Calculated properties

crystal	space group	case	functional	remark	result	experiment
orthorhombic MgPdO2	Pmna	-	DFT-PBE	-	computed band gap 0.89 eV	-
Ag2AuSn	P3m1	+0.5% biaxial strain in the (0001) plane	r2SCAN+D3(BJ)	doubtful	density of states within about 0.2 eV of the Fermi level 0.297 states/eV per atom	-
marcasite-type FeSe2	Pnnm	+3% uniaxial strain along [001]	DFT-PBE	doubtful; without LO-TO splitting	highest zone-center phonon frequency 301 cm-1	-
tetragonal HfSn3O6	P4/mmm	2 GPa	HSE06@PBE	-	computed band gap 2.82 eV	-
perovskite caesium calcium chloride	-	+1.5% (110) biaxial strain	r2SCAN+rVV10	without LO-TO splitting	highest zone-center phonon frequency 280 cm-1	-
trigonal InGa3Se3S	P3m1	-	PBE+D3(BJ)	-	lattice constant a 3.793 Å; lattice constant c 15.95 Å; density 4.956 g/cm³; mean distance to the nearest neighbour 2.494 Å; shortest distance from Ga to its first shell of neighbours 2.409 Å; longest distance from Ga to its first shell of neighbours 2.610 Å	-
monoclinic Sr2HfSnO6	C2/m	-	optB88-vdW	-	mean electron effective mass 0.47 m_e	-
trigonal ZrSi5C6	P3m1	-	HSE06@PBE	-	computed band gap 1.78 eV	-
WSTe	Pm	+1% biaxial strain in the (001) plane	rev-vdW-DF2	-	computed band gap 0.39 eV	-
trigonal Hf2ZrSe6	P-3m1	-2% (0001) biaxial strain	PBE+D3(BJ)	-	lattice constant a 3.650 Å; lattice constant c 18.32 Å; density 7.244 g/cm³; mean distance to the nearest neighbour 2.660 Å; shortest distance from Se to its first shell of neighbours 2.657 Å; longest distance from Se to its first shell of neighbours 2.668 Å	-
GdGa2AlO6	Cm	on the lattice of InGa2AlO6	DFT-PBE	-	largest spin moment on one atom 6.759 μB	-
orthorhombic PtAgCuAl	Pmmm	-0.5% uniaxial strain parallel to [010]	MACE-MPA-0 (machine-learned potential)	-	energy relative to the unstrained cell 0.093 meV/atom; uniaxial stress, positive in tension -0.396 GPa	-
B5N4P	R3m	-	DFT-PBE	-	formation energy -0.71 eV/atom	-
Ca2BiNbO6	Pmm2	-	DFT-PBEsol	doubtful	mean electron effective mass 2.29 m_e	-
Sc2O2S	I4/mmm	-	DFT-PBE	-	mean electron effective mass 4.67 m_e	-
rhombohedral CuCrAsI	R3m	+3% (0001) biaxial strain	DFT-PBE	-	density of states within about 0.2 eV of the Fermi level 0.302 states/eV per atom; mean Fermi velocity 2.226 10⁵ m/s; spin polarisation near the Fermi level 98.83 %; largest spin moment on one atom 3.193 μB; energy relative to the unstrained cell 7.136 meV/atom; mean in-plane stress, positive in tension 1.625 GPa	-
hexagonal KCoNiIn9	P-6m2	+2.4% (10-10) biaxial strain	DFT-PBEsol	-	energy relative to the unstrained cell 6.849 meV/atom; mean in-plane stress, positive in tension 2.120 GPa	-
tetragonal zinc tetraphosphide (ZnP4)	P41212	-2.4% uniaxial strain parallel to [100]	PBE0@PBE	-	computed smallest direct gap 1.997 eV	-
1T-hafnium disulphide	-	-	DFT (LDA)	without LO-TO splitting	highest zone-center phonon frequency 340 cm-1	highest zone-centre phonon = 340.2 cm⁻¹ (1T, 300 K, Raman scattering)
GeNBr	-	sheet	DFT-HSE06	-	electron affinity 4.64 eV	-
ScAlN2	P3m1	-	DFT-PBEsol	-	formation energy -1.55 eV/atom	-
CuBiPCl	P3m1	-	MACE-MPA-0+D3(BJ) (machine-learned potential)	doubtful: it relaxed to a cell whose proportions differ from the given one's by over 8%	formation energy -0.28 eV/atom	-
rhombohedral B2NAs	R3m	-	DFT-PBEsol	-	volume 9.7 Å³/atom	-
TiMn2 Laves phase	-	+2% (0001) biaxial strain	revPBE	-	density of states within about 0.4 eV of the Fermi level 1.373 states/eV per atom	-
monoclinic Nb2W2As3P5	Cm	+1% uniaxial strain parallel to [010]	DFT-r2SCAN	-	volume 16.3 Å³/atom	-
tetragonal Be2SnSiN4	I-42m	-	DFT (LDA)	-	volume 9.4 Å³/atom	-
HgZn5Te6	Cm	-	DFT-r2SCAN	-	computed band gap 1.30 eV	-
tetragonal Pb2CuZnO4	P4/mmm	-	MACE-MPA-0 (machine-learned potential)	-	formation energy -0.99 eV/atom	-
cubic rubidium fluoride (RbF)	Fm-3m	-1% uniaxial strain parallel to [110]	DFT-HSE06	-	computed band gap 8.07 eV	unstrained RbF (Fm-3m): band gap = 10.3 eV
rhombohedral BiSbSe3	R3m	+1% (0001) biaxial strain	PET-OMAD-S+D3(BJ) (machine-learned potential)	without LO-TO splitting	highest zone-center phonon frequency 195 cm-1	-
A15 V3Co	-	-	revPBE	doubtful	density of states within about 0.2 eV of the Fermi level 0.750 states/eV per atom	-
tetragonal Sr2ZrNbO6	I4/m	-	DFT-PBE	-	density 5.485 g/cm³; mean distance to the nearest neighbour 2.167 Å; lattice constant a 5.768 Å; lattice constant c 8.287 Å; shortest distance from Nb to another atom 2.033 Å	-